Simulation summary

Crystal, Symmetry, System, Functional, Remark, Result, observed
orthorhombic NiPtSi2 (010) surface, "Pmc2_1, no. 26", 11.7 Å film, r2SCAN meta-GGA, -, electron work function 4.71 eV, -
SnGeSb4Te8, -, "Pb_Sb defect (site 3 of 4) in a sheet, 12.5% Pb", DFT-LDA, doubtful, electron work function 4.84 eV, -
orthorhombic W2GeSi3, "Imma, no. 74", -, DFT (PBE), -, heat of formation -0.21 eV atom⁻¹, -
monoclinic Al4GaAs4Sb, "Cm, no. 8", "neutral V_Al defect (site 2 of 4), 30-atom cell, from the pure elements", DFT (PBE), doubtful, defect formation enthalpy ΔH_f 3.18 eV, -
monoclinic Bi4S3Te3, "C2/m, no. 12", -, PBE+D3(BJ), -, average interlayer spacing 10.09 Å, -
trigonal vanadium disulfide, "P-3m1, no. 164", "atomically thin sheet, 1 layer", DFT (PBE), -, DOS near E_F (about ±0.2 eV) 0.778 states/eV per atom, -
tetragonal Ba4H3FCl4, "I-42m, no. 121", -, PBE0@PBE, -, theoretical bandgap energy 5.63 eV, -
cubic BeCo2Ti (110) surface, "Fm-3m, no. 225", 3.9 Å film, MACE-MPA-0 (machine-learned potential), -, γ_surf 2.14 J/m², -
orthorhombic rhodium germanide (100) surface, "Pnma, no. 62", 11.4 Å film, PET-MAD-S 1.6 (machine-learned potential), -, γ_surf 2.03 J/m², -
WMoSe4, P-6m2, "neutral Se-on-Mo antisite, under -1.2% of biaxial strain in the (0001) plane, 24-atom cell", optB86b-vdW, -, theoretical gap between the highest occupied and lowest unoccupied levels 0.000 eV, -
hexagonal boron nitride, "P-6m2, no. 187", "Si_B defect (site 1 of 2), 1 in 18", r2SCAN+rVV10, -, theoretical widest DOS gap near the Fermi level E_F 1.985 eV; theoretical gap between the highest occupied and lowest unoccupied levels 1.985 eV, undoped BN (P-6m2): optical gap = 6.04 eV (deep-UV cryogenic micro-photoluminescence of the exciton)
magnesium sulfide, -, "film, in (001) orientation,, about 10 Å thick, with Zn for the outermost Mg", DFT (PBEsol), -, CBM depth below vacuum 5.35 eV, -
orthorhombic NiCoB2 (010) surface, "Amm2, no. 38", 4.4 Å film, DFT-LDA, doubtful: it includes the strain energy of another functional's geometry, γ_surf 3.46 J/m², -
monoclinic zirconium titanate, "C2/m, no. 12", -, PET-OMAD-S (machine-learned potential), -, atomic volume 13.2 Å³ per atom, -
trigonal Zn3MgO4, "P3m1, no. 156", -, DFT (PBEsol), -, theoretical E_g (direct) 1.105 eV, "Zn3MgO4 (alloy, P63mc): band gap = 3.83 eV (film, optical absorption)"
NbRu2Al, Fm-3m, "neutral Nb-on-Ru antisite, 32-atom cell", DFT (PBEsol), -, DOS near E_F (about ±0.4 eV) 0.355 states/eV per atom, -
orthorhombic Ti2ZrHf2N5 (010) surface, "Imm2, no. 44", 6.6 Å film, r2SCAN+rVV10, -, DOS near E_F (about ±0.2 eV) 0.392 states/eV per atom, -
CdI2-type magnesium chloride, -, "Ga_Mg defect, 1 in 9", PBE+D3(BJ), -, net magnetic moment of the simulation cell (spin only) 0.926 μ_B; highest spin magnetic moment among all atomic sites 0.386 μ_B, -
rhombohedral Ga5P2As3, "R3m, no. 160", "Si_As defect (site 2 of 3), 1 in 12", r2SCAN+D3(BJ)-ATM, doubtful, net magnetic moment of the simulation cell (spin only) 0.447 μ_B; highest spin magnetic moment among all atomic sites 0.049 μ_B, -
GaCo2As, -, "film, in (001) orientation,, about 9 Å thick (on the ordered crystal's own axes), with Ni for the outermost Co", DFT (PBE), -, theoretical bandgap energy 0.00 eV, -
Al3B5As8, Cm, "Si substituting for B (site 1 of 5), 20% Si", r2SCAN meta-GGA, -, cell parameter a 12.93 Å; unit-cell edge length b 3.640 Å; unit-cell edge length c 12.42 Å; average nearest-neighbor distance at the 4-coordinate dopant site 2.317 Å; relative change in volume per atom 5.131 %, -
trigonal Cd3S2Se (11-20) surface, "P3m1, no. 156", 4.3 Å film, DFT (PBE), -, CBM depth below vacuum 3.89 eV, -
rhombohedral arsenic selenide, "R-3m, no. 166", "atomically thin sheet, 1 layer", DFT-LDA, -, energy of cleavage 0.32 J/m², -
rhombohedral Al4GaN5, "R3m, no. 160", "O_N defect (site 1 of 5), 5% O", DFT (PBE), -, theoretical gap between the highest occupied and lowest unoccupied levels 0.000 eV, -
InLiO, P4/mmm, "Mg substituting for Li, under -1.5% of biaxial strain in the (001) plane (on the ordered crystal's own axes), 25% Mg", DFT-LDA, -, DOS near E_F (about ±0.4 eV) 0.146 states/eV per atom, -
indium arsenide, -, "film, in (110) orientation,, about 9 Å thick, with P for the outermost As", DFT (PBEsol), -, theoretical E_g (direct) 0.877 eV, -
trigonal InBPAs, "P3m1, no. 156", -, DFT (PBE), -, DOS near E_F (about ±0.2 eV) 0.067 states/eV per atom, -
zinc-blende SiGe (110) surface, "F-43m, no. 216", "3.9 Å film, hydrogen-capped", HSE06@PBE, -, VBM depth below vacuum 5.36 eV, -
In2GaAl2As5, Cm, "Se substituting for As (next to 1 Al and 3 In), 1 in 15", MACE-MPA-0+D3(BJ) (machine-learned potential), -, substitution energy -0.37 eV, -
La3Ga, Pm-3m, "(111) surface, 11.4 Å film", MACE-MPA-0 (machine-learned potential), -, γ_surf 0.70 J/m², -
tellurium-I (0001) surface, -, 9.9 Å film, PET-OMat-S (machine-learned potential), -, γ_surf 0.32 J/m², -
orthorhombic Au3K2 (100) surface, "Immm, no. 71", 9.7 Å film, DFT (PBE), doubtful: it includes the strain energy of another functional's geometry, γ_surf 0.33 J/m², -